First-principles data

| formula | symmetry | case | lab value | theory | remark | result |
|---|---|---|---|---|---|---|
| monoclinic scandium vanadate (ScVO$_{4}$) | P2/c, monoclinic | - | ScVO4 (I41/amd): optical gap = 3.49 eV (77 K, lowest band of the luminescence excitation spectrum) | GGA-PBEsol | - | theoretical band gap E$_{g}$ 1.81 eV |
| CsBa2TaO5 | Immm | on the lattice of RbBa2TaO5 | - | GGA-PBEsol | - | theoretical band gap E$_{g}$ 3.18 eV |
| rhombohedral Pb$_{2}$STe | R$\bar{3}$m, rhombohedral | pressurized to 2 GPa | - | r2SCAN+rVV10 | - | lattice parameter a 4.346 angstrom; lattice parameter c 21.19 angstrom; mass density 8.249 g/cm³; average nearest-neighbor distance 3.019 angstrom |
| tetragonal Ta$_{2}$Cu$_{2}$Si$_{2}$AsP | P4mm, tetragonal | with the lattice vectors of Zr$_{2}$Cu$_{2}$Si$_{2}$AsP | - | LAK | - | density of states within about 0.2 eV of the Fermi energy 0.385 states/eV per atom |
| orthorhombic FePt$_{5}$ | Cmmm, orthorhombic | - | - | r²SCAN | - | E$_{f}$ -0.22 eV per atom |
| monoclinic K$_{2}$Li$_{2}$PtO$_{4}$ | C2/m, monoclinic | - | - | HSE | - | theoretical band gap E$_{g}$ 3.14 eV |
| wurtzite MgSe | P63mc | +0.75% uniaxial strain along [11-20] | - | PBEsol on HSE06 bands + spin-orbit coupling | - | orientation-averaged electron mobility at room temperature 291.9 cm² V⁻¹ s⁻¹; longitudinal electron mobility (parallel to stress, 300 K) 303.2 cm² V⁻¹ s⁻¹; electron mobility μ$_{e}$ at room temperature averaged over directions normal to the stress axis 286.3 cm² V⁻¹ s⁻¹; hole mobility at room temperature averaged over x, y and z 19.82 cm² V⁻¹ s⁻¹; μ$_{p}$ (∥ stress, 300 K) 11.43 cm² V⁻¹ s⁻¹; mean transverse hole mobility μ$_{h}$ (⊥ loading axis, T = 300 K) 24.02 cm² V⁻¹ s⁻¹ |
| D022-Mn3Ga | I4/mmm | - | ordered moment = 2 μB (powder, for Mn, neutron diffraction) | WC | - | density of states within about 0.2 eV of the Fermi energy 0.766 states/eV per atom; Fermi-surface average of v$_{F}$ 2.894 10⁵ m/s; electron spin polarization in an energy window around E$_{F}$ -55.85 %; maximum site-projected spin moment 2.990 Bohr magnetons |
| LuRhF6 | R-3 | - | - | r2SCAN+SOC | - | mean atomic volume 14.3 Å³ per atom |
| orthorhombic La$_{2}$Al$_{3}$Si | Pmm2, orthorhombic | - | - | r²SCAN | doubtful | density of states within about 0.2 eV of the Fermi energy 0.347 states/eV per atom |
| cubic LiVOsSn | F$\bar{4}$3m, cubic | - | - | MS-PBEl | - | E$_{f}$ -0.23 eV per atom |
| tetragonal Ba$_{2}$SrIn | P4/mmm, tetragonal | - | - | r2SCAN+SOC | - | mean atomic volume 50.4 Å³ per atom |
| orthorhombic Ti$_{4}$Co$_{3}$Cu | Pmmm, orthorhombic | +4.5% [100]/[010] shear strain | - | r²SCAN | doubtful | average nearest-neighbor distance 2.554 angstrom; minimum first-shell distance around Cu 2.554 angstrom; longest Cu–X distance (X = first-shell neighbor) 2.665 angstrom |
| orthorhombic Al$_{2}$Ga$_{2}$N$_{2}$AsSb | Pmm2, orthorhombic | - | - | DFT-LDA | - | mean atomic volume 17.3 Å³ per atom |
| cubic YZrAl$_{4}$ | F$\bar{4}$3m, cubic | - | - | r²SCAN | - | lowest zone-center optical phonon frequency (negative if imaginary) 160.8 1/cm |
| In4Sn2TeS | I-4 | - | - | GGA-PBEsol | - | E$_{f}$ -0.13 eV per atom |